Q: What does PET-MAD-S 1.6 (machine-learned potential) give for cubic BaSrZr2O6 [Fm-3m]?
A: The atomic volume is 14.5 A^3/atom.

Q: What does PET-OMAD-S+D3(BJ) (machine-learned potential) give for YScIn2Al2N6 [P3m1] (-0.5% uniaxial strain along [0001])?
A: The atomic volume is 10.9 A^3/atom.

Task: estimate the PET-OMAD-S+D3(BJ) (machine-learned potential) result for orthorhombic AlB3N4 [Pmm2] (at 4.5 GPa).
Answer: atomic volume 8.8 A^3/atom

In experiments on unstrained GaN (P63mc), the volume is 11.52 Å³/atom (diffraction).
Task: estimate the PET-OMat-S (machine-learned potential) result for α-gallium mononitride (+1% uniaxial strain along [11-20]).
Answer: atomic volume 11.8 A^3/atom

Q: What does GGA-PBE give for trigonal InAl3B2N6 [P3m1]?
A: The atomic volume is 9.9 A^3/atom.

Q: What does GGA-PBE give for trigonal ordered Al0.25Ga0.75Sb [P3m1] (at 6 GPa)?
A: The atomic volume is 27.1 A^3/atom.

Task: estimate the PET-MAD-S 1.6 (machine-learned potential) result for MgTe3 [P-421m] (-2% biaxial strain in the (001) plane).
Answer: atomic volume 34.0 A^3/atom

Task: estimate the GGA-PBE result for HoV6Pb4Si2 [P6/mmm].
Answer: atomic volume 18.0 A^3/atom

Q: What does SCAN give for cubic NbLi [Pm-3m]?
A: The atomic volume is 15.2 A^3/atom.

In experiments on AgI (F-43m), the volume is 34.31 Å³/atom (diffraction).
Task: estimate the DFT-LDA result for gamma-silver monoiodide.
Answer: atomic volume 32.0 A^3/atom

Experiment gives unstrained ZnS (8-layer polytype, P63mc) a volume of 19.71 Å³/atom (diffraction).
Q: What does GGA-PBE give for ZnS [P3m1] (+1.2% biaxial strain in the (0001) plane)?
A: The atomic volume is 20.5 A^3/atom.

Task: estimate the PET-OMAD-S (machine-learned potential) result for monoclinic TiHfCN [Cm] (-0.75% uniaxial strain along [010]).
Answer: atomic volume 10.7 A^3/atom

Task: estimate the GFN1-xTB (tight binding) result for Sn6GeSi9 [R3m] (-0.5% uniaxial strain along [11-20]).
Answer: atomic volume 26.0 A^3/atom

In the lab, Sb2SeTe2 (R-3m) shows a volume of 30.32 Å³/atom (302 K, diffraction).
Q: What does MACE-MPA-0+D3(BJ) (machine-learned potential) give for rhombohedral Sb2SeTe2 [R3m]?
A: The atomic volume is 29.5 A^3/atom.

Q: What does MACE-MPA-0 (machine-learned potential) give for cubic MgZnAl4Te8 [F-43m]?
A: The atomic volume is 28.7 A^3/atom.

Q: What does MACE-MPA-0 (machine-learned potential) give for trigonal InGaAl2P4 [P3m1]?
A: The atomic volume is 22.2 A^3/atom.

Q: What does MACE-MPA-0 (machine-learned potential) give for triclinic Be10ZnCdO12 [P1] (+1% biaxial strain in the (010) plane)?
A: The atomic volume is 8.3 A^3/atom.

As measured, Au (Fm-3m) has a volume of 16.88 Å³/atom (293 K, diffraction).
Q: What does GGA-PBEsol give for cubic gold (Au) [Im-3m]?
A: The atomic volume is 17.0 A^3/atom.

Q: What does MACE-MPA-0 (machine-learned potential) give for tetragonal LaFeAl2O6 [P4/mmm]?
A: The atomic volume is 10.6 A^3/atom.

Q: What does PET-MAD-S 1.6 (machine-learned potential) give for Cu6CSe [P-6m2]?
A: The atomic volume is 12.8 A^3/atom.

Measurements on Sb (P63/mmc) find a volume of 25.11 Å³/atom (diffraction).
Task: estimate the rSCAN result for hexagonal elemental antimony (Sb) [P6_3/mmc].
Answer: atomic volume 27.2 A^3/atom

In the lab, unstrained MgGeO3 (R-3) shows a volume of 9.67 Å³/atom (diffraction).
Q: What does DFT-LDA give for ilmenite-type magnesium metagermanate [R-3] (+1.5% uniaxial strain along [11-20])?
A: The atomic volume is 9.6 A^3/atom.

Q: What does GGA-PBEsol give for Ba3SnTa2O9 [P63/mmc]?
A: The atomic volume is 16.1 A^3/atom.

Task: estimate the PET-OMAD-S (machine-learned potential) result for orthorhombic ordered NbAs0.5P0.5 [Imm2].
Answer: atomic volume 16.4 A^3/atom